First-principles data

rhombohedral B6Ni7Re6 [R-3m] by r²SCAN => mean atomic volume 11.2 A^3/atom
rhombohedral HoLuS3 [R32] by r²SCAN => mean atomic volume 24.4 A^3/atom
B2O3 [R32] by HSE06 => mean atomic volume 15.2 A^3/atom [expt.: B2O3 (P3121): volume 9.05 Å³/atom (diffraction)]
tetragonal iron(II) molybdate (FeMoO4) [I41md] by r²SCAN+U => mean atomic volume 10.9 A^3/atom
monoclinic BeCl3Li [Cc] by r²SCAN0 => mean atomic volume 21.1 A^3/atom
monoclinic B4ReV3 [Cm] by PBE => mean atomic volume 9.3 A^3/atom
rhombohedral LaP3Sr3 [R3c] by r²SCAN => mean atomic volume 28.1 A^3/atom
La2ScGaO6 [R-3] by r²SCAN => mean atomic volume 12.5 A^3/atom
tetragonal barium zincate (BaZnO2) [I-42d] by r²SCAN => mean atomic volume 15.7 A^3/atom [expt.: BaZnO2 (P3121): volume 17.00 Å³/atom (diffraction)]
Ag2AuIn4Pb2 [I4/mmm] by r²SCAN => mean atomic volume 25.5 A^3/atom
rhombohedral silver antimony selenide (AgSbSe2) [R-3m] by r²SCAN+rVV10 => mean atomic volume 23.4 A^3/atom
tetragonal Cl5NRb2Tc [I4/mmm] by r²SCAN+rVV10 => mean atomic volume 26.8 A^3/atom